Task: estimate the r2SCAN result for ScCuCoGa (F-43m) (remark: doubtful: a missing or small moment may come from starting with too little spin, or none).
Answer: density 7.179 g/cm³, mean distance to the nearest neighbour 2.612 Å, lattice constant a 6.031 Å and mean distance from the Cu site to its 8 nearest neighbours 2.612 Å

Q: What does r2SCAN give for RbBeBr2Cl (Cmc21)?
A: The mean distance from Br to its nearest neighbour is 2.159 Å.

Task: estimate the optB88-vdW result for La2CuC (Immm).
Answer: energy of formation -0.1 eV/atom

Task: estimate the PET-OMat-S (machine-learned potential) result for RbBrF6 (R-3m) (+3% biaxial strain in the (10-10) plane).
Answer: volume 19 Å³/atom

Task: estimate the r2SCAN result for Ba2BN2Br (R-3m).
Answer: lowest optical phonon at the zone centre (negative if imaginary) 39.16 cm⁻¹, mean lattice thermal conductivity at 300 K 3.221 W/(m K), lattice thermal conductivity across the c axis at 300 K 3.933 W/(m K), lattice thermal conductivity along the c axis at 300 K 1.798 W/(m K) and mean lattice thermal conductivity at 300 K with a single isotope of each element 3.244 W/(m K)

Task: estimate the r2SCAN result for Li3BrICl (Cc) (biaxially strained by +1.5% in the (100) plane, cell otherwise fixed).
Answer: mean distance to the nearest neighbour 2.492 Å, shortest distance from Li to its first shell of neighbours 2.389 Å and longest distance from Li to its first shell of neighbours 2.795 Å

Q: What does PBEsol give for ScTaP (P4/nmm) (remark: without LO-TO splitting)?
A: The top optical phonon is 331 cm-1.

Task: estimate the LDA result for ordered Cs0.5K0.5HI2 (I422) (P = 0.5 GPa) (remark: without LO-TO splitting).
Answer: top optical phonon 1040 cm-1

Q: What does PBEsol give for ordered GaAs0.4Sb0.6 (I-4m2)?
A: The lowest optical phonon at the zone centre (negative if imaginary) is 44.97 cm⁻¹, the mean lattice thermal conductivity at 300 K is 15.71 W/(m K), the lattice thermal conductivity across the c axis at 300 K is 17.57 W/(m K) and the mean lattice thermal conductivity at 300 K with a single isotope of each element is 15.97 W/(m K).

Q: What does HSE12+SOC give for Hf2TaTi3N6 (R32)?
A: The calculated band gap is 0.0 eV.

Q: What does vdW-DF3-opt2 give for Pt3Cd2 (C2/m)?
A: The density of states within about 0.4 eV of the Fermi level is 0.568 states/eV per atom.

Q: What does SevenNet-l3i5 (machine-learned potential) give for Rb3PTe4 (I-43m)?
A: The volume is 43 Å³/atom.

Q: What does PBEsol give for KIn2Cu3P2 (R-3m)?
A: The volume is 19 Å³/atom.

Q: What does PBEsol give for ordered Mg0.5Zn0.5Sc2O4 (R3m)?
A: The mean electron mass is 1.03 m_e.

Q: What does PBEsol give for NbAu2 (I4/mmm)?
A: The volume is 17 Å³/atom.
Experimentally, NbAu2 (P6/mmm) has a volume of 16.69 Å³/atom (diffraction).

Task: estimate the LDA result for Ca6Se3Te2S (C2/m).
Answer: bulk modulus 53 GPa